When Zr2HfSSe5 [P3m1, #156] is calculated with r2SCAN+D3(BJ)+SOC, the calculated smallest direct gap is 1.064 eV. We ran HSE06+D3 on NbSeBr2 [C2] and found that its calculated smallest direct gap is 1.708 eV. We ran HSE06@PBE on sodium bismuth disulfide (NaBiS2) [R-3m, #166] and found that its calculated smallest direct gap is 2.250 eV. In experiments on NaBiS2 (alloy, Fm-3m), the band gap is 1.4 eV (nanostructure, optical absorption). We ran ωB97X on Ba2Sr2TiGeS8 [Pm] and found that its calculated smallest direct gap is 7.982 eV. When SrGeP2O8 [C2/m, #12] is calculated with HSE06 hybrid DFT, the calculated smallest direct gap is 6.645 eV and the median optical transition energy E_med is 14.52 eV. We ran r2SCANh on α-stannous selenide (-0.75% [001] uniaxial strain) and found that its calculated smallest direct gap is 1.537 eV. Measurements on unstrained SnSe (orthorhombic, Pnma) find a smallest direct gap of 1.2 eV (300 K). We ran DD-RSH-CAM on C3H5AuClN [P21/m] and found that its calculated smallest direct gap is 6.850 eV. We ran vdW-DF-cx on HfLa2CaO6 [R-3, #148] and found that its calculated smallest direct gap is 4.440 eV. We ran DFT (PBEsol) on AgAlGeS4 [C2] and found that its calculated smallest direct gap is 1.465 eV. When Mg4Cd2S5Se [P3m1, #156] is calculated with HSE06 hybrid DFT, the calculated smallest direct gap is 2.274 eV. When Zn3Sn3Se4Te2 [P3m1, #156] (same cell size and shape as Hg3Zn3Se4Te2) is calculated with HLE17 (remark: doubtful: the gap is so narrow that the bands may be crossed or inverted), the calculated smallest direct gap is 0.173 eV. When SnSr2F8 [C2/m, #12] is calculated with DD-r2SCANH, the calculated smallest direct gap is 10.17 eV and the median optical transition energy E_med is 20.22 eV. When Zn6STe5 [P3m1] (+1.5% biaxial strain in the (10-10) plane) is calculated with GW (G0W0 from PBEsol), the calculated smallest direct gap is 1.167 eV. When TaSr2NO3 [Immm, #71] is calculated with M11, the calculated smallest direct gap is 7.065 eV. When HgPtVLi [F-43m, #216] is calculated with HSE06 hybrid DFT, the calculated smallest direct gap is 0.824 eV, the arithmetic mean of the Voigt and Reuss shear moduli is 33.69 GPa, the Young's modulus (Voigt–Reuss–Hill average) is 93.90 GPa, the elastic stiffness constant C11 is 169.2 GPa, the elastic stiffness constant C12 is 136.0 GPa and the elastic stiffness constant C44 is 53.90 GPa. We ran AM05 on CaSiP2O8 [C2/c, #15] (-3.6% [001] uniaxial strain) and found that its calculated smallest direct gap is 6.110 eV. We ran rev-vdW-DF2 on RhTeBr [P3m1, #156] and found that its calculated smallest direct gap is 1.022 eV. We ran evGW0@PBEsol on Ti2N2S [Cmc21, #36] (+1% [001] uniaxial strain) and found that its calculated smallest direct gap is 3.178 eV. When AlCsSe2 [C2/c, #15] (same cell size and shape as CsGaSe2) is calculated with DD-r2SCANH, the calculated smallest direct gap is 4.770 eV. When ordered BiSb2O4Br0.5Cl0.5 [I4/mmm, #139] (same cell size and shape as In2Sb4O8BrCl) is calculated with GW (G0W0 from HSE06), the calculated smallest direct gap is 2.813 eV. When Lu2OS2 [P21/c, #14] is calculated with HSE06 hybrid DFT, the calculated smallest direct gap is 3.924 eV. When C7H7BrN2S [P-1] (at 3 GPa) is calculated with DFT-LDA, the calculated smallest direct gap is 2.983 eV. When Y3O4Br [P4/mmm] is calculated with HSE06 hybrid DFT, the calculated smallest direct gap is 3.511 eV. When CuCNS [P63mc, #186] is calculated with SCAN+rVV10, the calculated smallest direct gap is 2.541 eV. Experimentally, CuCNS (rhombohedral beta-CuCNS, R3m) has a smallest direct gap of 3.84 eV (film, UV-vis absorption).